DFT results

| Formula | Symmetry | Case | Method | Remark | Result | expt. |
|---|---|---|---|---|---|---|
| stannite CuZn2GaSe4 | - | gap: HSE06, wavelength: 589, thickness: 500 | r2SCAN with independent particles and HSE06's gap, at long wavelengths | - | independent-particle refractive index in the long-wavelength limit 2.61; independent-particle birefringence Δn in the long-wavelength limit 0.024 | - |
| Mg(IO3)2 | P21, monoclinic | - | the study of doping limits (r2SCAN, against HSE06's band edges) | - | n-type doping limit below the conduction band minimum 1.17 eV; p-type doping limit above the VBM 1.83 eV | - |
| LiNdTi2O6 | Pmc21, orthorhombic | - | DFT (r2SCAN) | 4f moments left out | net spin moment 0.00 μ_B/atom | - |
| Pr2AuP3 (213) | Pnma, orthorhombic | - | DFT (r2SCAN) | - | work function 4.07 eV | - |
| Mg4Ag2Ga5 (30-1) | P2/m, monoclinic | - | DFT (r2SCAN) | - | work function 4.13 eV | - |
| KYTe2 | R-3m, rhombohedral | - | hybrid DFT (HSE06) | - | calculated smallest direct band-gap energy Eg,dir 3.03 eV; calculated band gap including spin-orbit coupling 1.66 eV | - |
| TlHgSe | C2/m, monoclinic | - | DFT (r2SCAN) | - | E_form -0.29 eV atom⁻¹ | - |
| Al8Ge | I4/mmm, tetragonal | C_i | DFT (r2SCAN) | - | relaxation volume Ω_rel of an interstitial carbon atom 5.9 Å^3; change in total magnetization of the cell upon insertion of one C atom 0.00 μ_B | - |
| TbPd5Ge | P4/mmm, tetragonal | - | DFT (PBEsol) | - | E_form -0.76 eV atom⁻¹ | - |
| L12-ordered AgAu3 | - | - | r2SCAN+rVV10 | - | compression modulus 153 GPa | - |
| SrZn2O3 | Pmn21, orthorhombic | - | hybrid DFT (HSE06) | - | V/N 13.9 Å^3/atom | - |
| Y2MoO5 | Pnma | - | DFT (r2SCAN) | - | compression modulus 200 GPa | - |
| BaBi2F8 | C2/m, monoclinic | neutral V_Bi, Bi-rich | r2SCAN+rVV10 | - | energy of formation 9.26 eV | - |
| orthorhombic Bi2SiO5 | Cmc21, orthorhombic | - | DFT (r2SCAN) | - | compression modulus 75 GPa | Bi2SiO5 (monoclinic ferroelectric, Cc): bulk modulus = 69 GPa (300 K, high-pressure synchrotron powder XRD) |
| Ca5Sb2Te2 | Cmce | neutral Te vacancy, Te-rich | r2SCAN+rVV10 | - | energy of formation 4.54 eV | - |
| Th2Au2In | P4/mbm | - | DFT (r2SCAN) | - | surface energy of the most stable facet and termination 1.13 J/m² | - |
| NaCa2Cl5 | Cmcm, orthorhombic | start: r²SCAN | GW (G0W0 from r2SCAN) | - | calculated band gap 8.51 eV | - |
| TiCd (001) | P4/nmm, tetragonal | - | DFT (r2SCAN) | on (001), next to Cd | final-state energy for H2O dissociation onto adjacent sites (r2SCAN) -0.15 eV | - |
| Zr3P | P42/n | face: (1 1 0) | DFT (r2SCAN) | - | surface energy of the most stable (110) termination 1.76 J/m² | - |
| Ti4AlBi2 | I4/mcm | - | DFT (PBEsol) | - | compression modulus 89 GPa | - |
| BaCu3O4 | Cmmm, orthorhombic | - | r2SCAN+rVV10 | - | density 5.55 g/cm^3; energy above the convex hull of competing phases 25 meV per atom; cohesive energy Ec 4.58 eV atom⁻¹ | - |
| In6S7 | P21/m, monoclinic | neutral V_S | DFT (r2SCAN) | - | change in net magnetic moment per vacancy 0.00 μ_B | - |
| β-MgMoO4 | - | - | hybrid DFT (HSE06) | - | net spin moment 0.00 μ_B/atom | - |
| Hf4NiIr | I422, tetragonal | - | DFT (r2SCAN) | - | V/N 18.8 Å^3/atom | - |